DFT results

We ran r²SCAN on LiMg2Zn in Fm-3m and found that its mean atomic volume is 17.8 A^3/atom.

Experiment gives V3Pd (Pm-3n) a volume of 13.96 Å³/atom (diffraction). We ran r²SCAN on A15 V3Pd in #223 and found that its mean atomic volume is 13.8 A^3/atom.

When As4 Na4 Si1 Sr2 in #36 is calculated with HSE, the mean atomic volume is 26.8 A^3/atom.

We ran r²SCAN on Er1 N2 W1 in #62 and found that its mean atomic volume is 11.7 A^3/atom.

When Mg1 O10 V5 in #1 is calculated with r²SCAN+U+rVV10, the mean atomic volume is 10.8 A^3/atom.

When LaMg5Ga2 in Amm2 is calculated with r²SCAN+rVV10, the mean atomic volume is 22.8 A^3/atom.

We ran B3LYP on Ba7 O48 Sc1 Ta16 in #8 and found that its mean atomic volume is 15.9 A^3/atom.

We ran r²SCAN on Cr2 Ga6 Hf3 in #59 and found that its mean atomic volume is 16.7 A^3/atom.

When Lu5Si4 in P41212 is calculated with r²SCAN, the mean atomic volume is 21.1 A^3/atom.

When Cu2 S1 Sn1 Te2 in #44 is calculated with r²SCAN+rVV10, the mean atomic volume is 25.2 A^3/atom.

Experiment gives BaBi2Ta2O9 (I4/mmm) a volume of 14.09 Å³/atom (diffraction). When BaBi2Ta2O9 in Fmm2 is calculated with HSE, the mean atomic volume is 14.4 A^3/atom.

We ran HSE on Cu2 S1 Si1 Te3 Zn1 in #8 and found that its mean atomic volume is 24.5 A^3/atom.

We ran r²SCAN on K3MnO4 (potassium hypomanganate) in #121 and found that its mean atomic volume is 18.2 A^3/atom.

When Hf3 N1 Zr1 in #8 is calculated with r²SCAN, the mean atomic volume is 18.8 A^3/atom.

We ran r²SCAN on Br4 Gd1 I2 Na3 in #14 and found that its mean atomic volume is 32.8 A^3/atom.

When CoNb2O6 (Pbcn) is measured, the volume is 11.32 Å³/atom (diffraction). When CoNb2O6 (cobalt niobate) in #136 is calculated with r²SCAN+rVV10, the mean atomic volume is 11.3 A^3/atom.

We ran r²SCAN on Bi1 N20 Nb15 in #8 and found that its mean atomic volume is 11.6 A^3/atom.

We ran r²SCANh on Ca1 Te4 Tm2 in #10 and found that its mean atomic volume is 33.9 A^3/atom.

When Fe7 Hf2 in #12 is calculated with r²SCAN, the mean atomic volume is 13.7 A^3/atom.

We ran B3LYP on Si28C3P in I-43m and found that its mean atomic volume is 18.3 A^3/atom.

When Lu3 Pt4 in #148 is calculated with r²SCAN, the mean atomic volume is 19.3 A^3/atom.

When Na1 Sc3 Se4 in #166 is calculated with r²SCAN+rVV10, the mean atomic volume is 21.3 A^3/atom.

We ran r²SCAN+rVV10 on RbTlZrSe3 in P21/m and found that its mean atomic volume is 29.3 A^3/atom.

We ran r²SCAN+rVV10 on PdPS in Pbcn and found that its mean atomic volume is 18.1 A^3/atom.

We ran r²SCAN on C2 Hf1 Ta1 in #166 (spin polarization neglected) and found that its mean atomic volume is 11.7 A^3/atom.

We ran HSE on Lu2Sn2O7 in Fd-3m and found that its mean atomic volume is 12.4 A^3/atom.

When Ca3 Ga4 in #71 is calculated with r²SCAN, the mean atomic volume is 24.7 A^3/atom.

We ran r²SCAN on Au5 Hf1 in #12 and found that its mean atomic volume is 18.1 A^3/atom.

When Ba16O15Se in Im-3m is calculated with r²SCAN0, the mean atomic volume is 22.0 A^3/atom.

In the lab, SmPd2Ga2 (I4/mmm) shows a volume of 18.52 Å³/atom (298 K, diffraction). When SmPd2Ga2 in I4/mmm is calculated with r²SCAN, the mean atomic volume is 18.6 A^3/atom.

When O1 Si1 Y1 in #129 is calculated with GGA-PBEsol, the mean atomic volume is 17.5 A^3/atom.

We ran LDA on Mg3Rh3Ga in Cmmm and found that its mean atomic volume is 15.5 A^3/atom.